Simulation summary

C18H10S4 (P-1), at 6 GPa | PET-OMAD-S+D3(BJ) (machine-learned potential) | volume 9.1 Å³ per atom
Ti₂In₃ (P4/m) | DFT (LDA) | volume 18.6 Å³ per atom
Sr₃SiO (Pnma), biaxial ε∥ = +1.2%, (001) plane | DFT (r2SCAN) | volume 26.2 Å³ per atom [expt.: unstrained Sr3SiO (Pnma): volume = 25.54 Å³/atom (diffraction)]
Ba₂LaTaO₆ (C2/m) | TM | volume 16.1 Å³ per atom
CoPd₃Ni₄ (P4/mmm) | DFT (PBEsol) | volume 12.1 Å³ per atom
TaW₂ (P6₃/mmc) | BEEF-vdW | volume 17.6 Å³ per atom
Ag₉NTe₃ (Pm3̄m) | WC | volume 20.5 Å³ per atom
ordered Mg₀.₅Cd₀.₅S (Cm) | DFT (r2SCAN) | volume 24.0 Å³ per atom
TaMoWReSe₈ (Pmm2) | rVV10 | volume 21.6 Å³ per atom
Bi₂O₂Te (I4/mmm) | r²SCAN-L | volume 20.5 Å³ per atom
CoVRhSe4 (Cm) | DFT (r2SCAN) | volume 18.2 Å³ per atom
Co₄Pd₅In (P4/mmm) | DFT (r2SCAN) | volume 14.2 Å³ per atom
LuGa₂Al₂ (I4/mmm) | revTPSS | volume 17.2 Å³ per atom
V₅Mo₃ (P4/mmm), +2.4% axial strain in the [001] direction | DFT (PBEsol) | volume 13.9 Å³ per atom
SbS₂ (C2/m) | HSE06+D3 | volume 26.0 Å³ per atom
C9H8INO2S (P-1), at 6 GPa | r²SCAN+D3(BJ) | volume 9.5 Å³ per atom [expt.: C9H8INO2S (P-1) at ambient pressure: volume = 12.69 Å³/atom (298 K, diffraction)]
FeAs₃O₇ (C222₁) | rMS-RPBEl (remark: not the ground state; doubtful) | volume 11.6 Å³ per atom
Hf₅TaC₆ (C2/m) | DFT (PBEsol) | volume 12.0 Å³ per atom
TiPt₂CoGe₂ (P6̄m2) | DFT (PBEsol) | volume 14.2 Å³ per atom
Pb₄SSe₂Te (F222), biaxial ε∥ = +3%, (110) plane | PET-OMAD-S (machine-learned potential) | volume 30.2 Å³ per atom
Tl2ZnF4 (I4/mmm) | hybrid DFT (HSE06) | volume 17.5 Å³ per atom
CrTi₂HfN₄ (Cmmm), -1% axial strain in the [010] direction | DFT (PBEsol) | volume 9.5 Å³ per atom
V₂Ga₃Si (Fdd2) | DFT (PBEsol) | volume 15.8 Å³ per atom
C8H12S4 (P-1) | r²SCAN+D3(BJ) | volume 11.0 Å³ per atom